Calculated properties

We ran SCAN on Ba2ScSbO6 (Fm-3m) (+0.75% biaxial strain in the (001) plane) and found that its calculated E_gap is 4.0 eV. In the lab, unstrained Ba2ScSbO6 (Fm-3m) shows a band gap of 4.2 eV (powder, diffuse reflectance).

When LiGaSSe (R3m) is calculated with HSE06+D3(BJ), the calculated E_gap is 0.4 eV.

We ran HSE06 hybrid DFT on BaCaF4 (Cmc2_1) and found that its calculated E_gap is 8.5 eV.

When Ba3Ga4O9 (R-3m) is calculated with r2SCAN meta-GGA, the calculated E_gap is 2.8 eV.

When GeSi2 (Imma) (+0.5% uniaxial strain along [010]) is calculated with revTPSS, the calculated E_gap is 0.4 eV.

We ran GGA-PBEsol on CsNaTe (P-6m2) and found that its calculated E_gap is 1.6 eV.

When potassium hexafluorostannate (P-31m) is calculated with DD-RSH-CAM, the calculated E_gap is 13.0 eV.

We ran GGA-PBEsol on TiMo2Ir (F-43m) (at the lattice parameters of TiMo2Al) and found that its calculated E_gap is 0.0 eV.

When InAlN2 (R-3m) (biaxially strained by +1.2% in the (0001) plane) is calculated with WC, the calculated E_gap is 1.7 eV. When Al0.5In0.5N (alloy, wurtzite, P63mc) is measured, the optical gap is 2.56 eV (film, sputtered on sapphire, degenerate n-type 10^20-10^21 cm-3, Burstein-Moss shifted).

We ran LDA (VWN) on ZrIr2Fe (P4/mmm) and found that its calculated E_gap is 0.0 eV.

When cadmium indium selenide (P-42m) is calculated with r2SCAN+D3(BJ), the calculated E_gap is 1.4 eV. Measurements on CdIn2Se4 (P-42m) find a band gap of 1.55 eV (photocurrent spectral response in a photoelectrochemical cell).

We ran PBEsol+DMFT on Nb2W2CN3 (Pm) and found that its calculated E_gap is 0.0 eV.

We ran OFR2 on TaNiGa (P-6m2) and found that its calculated E_gap is 0.0 eV.

We ran r2SCAN meta-GGA on Na3LiB2F10 (C2/m) and found that its calculated E_gap is 7.7 eV.

When MnNiAl (P4/nmm) is calculated with vdW-DF, the calculated E_gap is 0.0 eV.

When CoInSn4 (P4/mmm) is calculated with HSE06 hybrid DFT, the calculated E_gap is 0.0 eV.